PBEsol gives monoclinic PtPdSe₄ (#14) (-2% biaxial strain parallel to (010)) a mean atomic volume of 21.1 Å³/atom.
PBEsol gives monoclinic Li₂MnO₂F (#9) (-2% biaxial strain parallel to (001)) a mean atomic volume of 8.5 Å³/atom.
In experiments on unstrained GaS (P63/mmc), the smallest direct gap is 2.79 eV (powder, diffuse reflectance). GW (G0W0@PBE) predicts that 2H-gallium(II) sulfide (-1.5% biaxial strain parallel to (0001)) has a computed smallest direct gap of 3.167 eV.
rVV10 predicts that otavite (cadmium carbonate) (+4.5% (0001) biaxial strain, out-of-plane dimension fixed) has a computed bandgap of 1.87 eV.
As measured, CsI (Pm-3m) has a volume of 47.62 Å³/atom (diffraction). PBE+D3(BJ) predicts that CsCl-type cesium iodide (#221) has a mean atomic volume of 47.6 Å³/atom.
PET-OMAD-S (machine-learned potential) predicts that cubic Ge₃As₄ (#227) (remark: without LO-TO splitting) has a top zone-centre optical mode of 234 cm^-1.
WC predicts that orthorhombic MnSeO₄ (manganese selenate) (#63) (AFM, alternating (001) planes) has a computed smallest direct gap of 1.202 eV.
PBE+D3 gives hexagonal Cs₄SnPI₃ (#187) (+0.5% axial strain in the [0001] direction) a uniaxial tensile stress (negative in compression) of 0.221 GPa.